When MoFeBa2O6 (Fm-3m) is measured, the volume is 13.13 Å³/atom (diffraction). Calculations on double perovskite MoFeBa$_{2}$O$_{6}$ with PBE+U yield an average volume per atom of 13.4 Å3/atom.
Experiment gives unstrained AlTaO4 (C2/m) a volume of 11.73 Å³/atom (diffraction). Calculations on AlTaO<sub>4</sub> [No. 15] (+1.5% biaxial strain in the (001) plane) with GGA-PBEsol yield an average volume per atom of 9.6 Å3/atom.
With GGA-PBEsol, we obtain for LuIn<sub>2</sub>Ga [No. 123] (-0.8% uniaxial strain along [100]) an average volume per atom of 21.4 Å3/atom.
Calculations on Er<sub>2</sub>Fe<sub>2</sub>GeSe<sub>8</sub> [No. 36] with GGA-PBE yield an average volume per atom of 23.8 Å3/atom.
Experiment gives GeS2 (I-42d) a volume of 22.88 Å³/atom (diffraction). With GGA-PBEsol, we obtain for GeS<sub>2</sub> [No. 205] an average volume per atom of 17.6 Å3/atom.
Calculations on Ga3As2N5 [I-4m2] with PET-OMat-S (machine-learned potential) yield an average volume per atom of 13.4 Å3/atom.
In experiments on unstrained Ba2YNbO6 (Fm-3m), the volume is 14.99 Å³/atom (diffraction). Calculations on cubic double perovskite Ba<sub>2</sub>YNbO<sub>6</sub> (+1% biaxial strain in the (111) plane) with r²SCAN yield an average volume per atom of 15.3 Å3/atom.
Calculations on PtCo3SnS2 [R-3m] with PET-OMat-S (machine-learned potential) yield an average volume per atom of 15.0 Å3/atom.
With PBE+D3(BJ), we obtain for Hf<sub>3</sub>ZrS<sub>6</sub>Se<sub>2</sub> [No. 6] (+1.5% biaxial strain in the (001) plane) an average volume per atom of 22.9 Å3/atom.
With Stillinger-Weber (force field), we obtain for ordered HgS<sub>0.5</sub>Se<sub>0.5</sub> [No. 186] an average volume per atom of 26.6 Å3/atom.
In experiments on CeMg (Pm-3m), the volume is 29.61 Å³/atom (diffraction). Calculations on B2 CeMg [Pm-3m] with LDA yield an average volume per atom of 26.1 Å3/atom.
With SevenNet-l3i5 (machine-learned potential), we obtain for Ga<sub>4</sub>PAsSb<sub>2</sub> [No. 6] (+1.2% uniaxial strain along [100]) an average volume per atom of 25.7 Å3/atom.
With SevenNet-0 (machine-learned potential), we obtain for HfNbCo2Si2 [Pmc21] an average volume per atom of 14.0 Å3/atom.
In the lab, unstrained NaI (Fm-3m) shows a volume of 33.90 Å³/atom (diffraction). With GGA-PBEsol, we obtain for rocksalt NaI (-1% biaxial strain in the (111) plane) an average volume per atom of 32.5 Å3/atom.
Measurements on Cs2NaYCl6 (Fm-3m) at ambient pressure find a volume of 30.97 Å³/atom (diffraction). With PET-OMAD-S (machine-learned potential), we obtain for double perovskite Cs<sub>2</sub>NaYCl<sub>6</sub> (at 0.5 GPa) an average volume per atom of 29.6 Å3/atom.
Calculations on Al<sub>2</sub>CS [No. 156] with PBE+D3(BJ) yield an average volume per atom of 15.4 Å3/atom.